Calculated properties

Within r²SCAN, Al2Zn10Y (Fmmm) is found to have a computed energy gap of 0.0 eV.

Within r²SCAN, Sc3BSb (Pm-3m) is found to have a computed energy gap of 0.0 eV.

Within HSE, CdK2Cl4 (Pbam) is found to have a computed energy gap of 5.1 eV.

Within r²SCAN, Zn4V3 (P21/m) is found to have a computed energy gap of 0.0 eV.

Li2AgTcF8 (Cmmm) was studied in HSE, where its computed energy gap equals 2.2 eV.

NpCrRb2Se4 (P2/m) was studied in HSE, where its computed energy gap equals 0.4 eV.

K2NaCaCl5 (Cmc21) was studied in HSE, where its computed energy gap equals 6.4 eV.

Within HSE, Ir6NiCr (P4/mmm) is found to have a computed energy gap of 0.0 eV.

Within HSE, InYb2LiGe2 (Pnma) is found to have a computed energy gap of 0.0 eV.

CuLiCs2Cl6 (I4/mmm) was studied in HSE, where its computed energy gap equals 1.4 eV.

PdCd2O4 (Pbam) was studied in HSE, where its computed energy gap equals 2.0 eV.

SnEuCs2Cl6 (Fm-3m) was studied in HSE, where its computed energy gap equals 2.8 eV.

AlAu4Ag2Sr2 (I4/mmm) was studied in r²SCAN, where its computed energy gap equals 0.0 eV.

UPm3K3S8 (R-3m) was studied in HSE (remark: 4f levels left out), where its computed energy gap equals 2.6 eV.

Within HSE, SnCrInCl6 (P312) is found to have a computed energy gap of 2.1 eV.

GdPd (Cmcm) was studied in r²SCAN, where its computed energy gap equals 0.0 eV.

Within HSE, OsRb2Br5Cl (I4mm) is found to have a computed energy gap of 1.4 eV.

Within HSE, TiUK2S6 (Cm) is found to have a computed energy gap of 0.9 eV.

Within HSE, Pt3YSb (I4mm) is found to have a computed energy gap of 0.0 eV.

Within HSE, B4PoO8 (C2/c) is found to have a computed energy gap of 5.4 eV.

Ti4NiTe8 (C2/m) was studied in HSE, where its computed energy gap equals 0.0 eV.

In the lab, YKGeS4 (P21) shows a band gap of 3.15 eV. YKGeS4 (P21) was studied in HSE, where its computed energy gap equals 3.5 eV.

Within HSE, Ga2Ba3Te6 (C2/c) is found to have a computed energy gap of 1.9 eV.

In experiments on NdGaO3 (Pnma), the band gap is 3.8 eV (single crystal). Within r²SCAN, NdGaO3 (NGO) (Pnma) (remark: 4f levels left out) is found to have a computed energy gap of 4.6 eV.

Within HSE, NiAgF6 (P21/c) is found to have a computed energy gap of 1.8 eV.

Within HSE, NpCl2F (Cm) is found to have a computed energy gap of 3.5 eV.

Within HSE, ReSbO2F8 (P21/c) is found to have a computed energy gap of 5.6 eV.

K2PdBr2Cl2 (Pmm2) was studied in HSE, where its computed energy gap equals 2.6 eV.

Within r2SCAN+rVV10, Ba6Sb2AsI3 (C2/m) is found to have a computed energy gap of 1.2 eV.

Within HSE, Ce3BO3S3 (P-1) is found to have a computed energy gap of 2.1 eV.

Experiment gives ZnSnAs2 (I-42d) a band gap of 0.73 eV. ZnSnAs2 (zinc tin diarsenide) (R3m) was studied in HSE, where its computed energy gap equals 0.0 eV.

Rb2AgAsS4 (Fddd) was studied in r2SCAN+rVV10, where its computed energy gap equals 1.9 eV.